According to GGA-PBEsol, ordered RuGe₀.₅Si₀.₅ [Pmn2₁] ((001) in-plane biaxial strain of -0.5%) has a cell volume per atom of 13.8 Å³ per atom.

According to revPBE, ordered InTe₀.₂₅Se₀.₅S₀.₂₅ [Cm] has a cell volume per atom of 31.3 Å³ per atom.

At the SevenNet-l3i5 (machine-learned potential) level, strontium iron niobate [P4/mmm] shows a cell volume per atom of 13.2 Å³ per atom.

At the GGA-PBE level, ordered PbTe₀.₅S₀.₅ [P4/mmm] shows a cell volume per atom of 27.8 Å³ per atom.

According to GGA-PBE, wurtzite magnesium telluride ((0001) in-plane biaxial strain of -3.6%) has a cell volume per atom of 32.9 Å³ per atom. When unstrained MgTe (P63mc) is measured, the volume is 32.42 Å³/atom (diffraction).

At the PET-MAD-S 1.6+D3(BJ) (machine-learned potential) level, BiSbSeTe₂ [Cm] (-2.4% axial strain in the [100] direction) shows a cell volume per atom of 31.6 Å³ per atom.

According to r²SCAN, cubic rubidium lead bromide (under an applied pressure of 2 GPa) has a cell volume per atom of 38.2 Å³ per atom.

At the PET-OMat-S (machine-learned potential) level, ordered Sn₀.₅Ge₀.₁₂₅Si₀.₃₇₅ [R3m] ((0001) in-plane biaxial strain of +0.5%) shows a cell volume per atom of 28.5 Å³ per atom.

At the GGA-PBEsol level, HfTaC₂ [P4/mmm] shows a cell volume per atom of 11.5 Å³ per atom.

According to PBE+D3, AlBNP [P-6m2] has a cell volume per atom of 14.9 Å³ per atom.

According to r²SCAN, SnSiSe4 [I-4] has a cell volume per atom of 29.5 Å³ per atom.

At the LAK level, Ti₂Mo₃Ni [P3m1] (under an applied pressure of 10 GPa) shows a cell volume per atom of 15.2 Å³ per atom.

At the SevenNet-0 (machine-learned potential) level, Ni₃Cu₄Al₅ [Cmm2] (remark: doubtful: it relaxed to a cell whose proportions differ from the given one's by over 8%) shows a cell volume per atom of 13.2 Å³ per atom.

According to SevenNet-l3i5 (machine-learned potential), Ni3Al4 [C2/m] (-0.5% uniaxial strain along [010]) has a cell volume per atom of 14.1 Å³ per atom.

At the r²SCAN level, ordered Ge₀.₈₇₅Si₀.₁₂₅ [Cmm2] shows a cell volume per atom of 22.4 Å³ per atom.

According to GGA-PBE, Y₂Sc₄AlN₇ [Imm2] (+1% axial strain in the [100] direction) has a cell volume per atom of 12.2 Å³ per atom.

According to vdW-DF-cx, C40 chromium disilicide [P6₂22] has a cell volume per atom of 11.8 Å³ per atom. When it is measured, the volume is 12.02 Å³/atom (diffraction).

According to GGA-PBEsol, Pt₂NCl [P-4m2] ((001) in-plane biaxial strain of +1.6%) has a cell volume per atom of 15.2 Å³ per atom.

At the r²SCAN level, HfV₄C₃ [P6₃/mmc] (-2% axial strain in the [0001] direction) shows a cell volume per atom of 11.1 Å³ per atom.

According to r²SCAN, Pb₂ZrNbO₆ [P4/mmm] (under an applied pressure of 12 GPa) has a cell volume per atom of 13.1 Å³ per atom.

At the vdW-DF-cx level, gallium(II) sulfide [R-3m] shows a cell volume per atom of 22.0 Å³ per atom. In experiments on GaS (P63/mmc), the volume is 21.57 Å³/atom (diffraction).

At the GGA-PBEsol level, ZnTlGaO₄ [R3m] ((10-10) in-plane biaxial strain of +1.5%) shows a cell volume per atom of 12.4 Å³ per atom.

According to PW91, RuNiAl₂ [P4/mmm] (+1.6% axial strain in the [001] direction) has a cell volume per atom of 13.0 Å³ per atom.

At the GGA-PBE level, DyMo₂Fe₁₀ [Immm] shows a cell volume per atom of 13.2 Å³ per atom.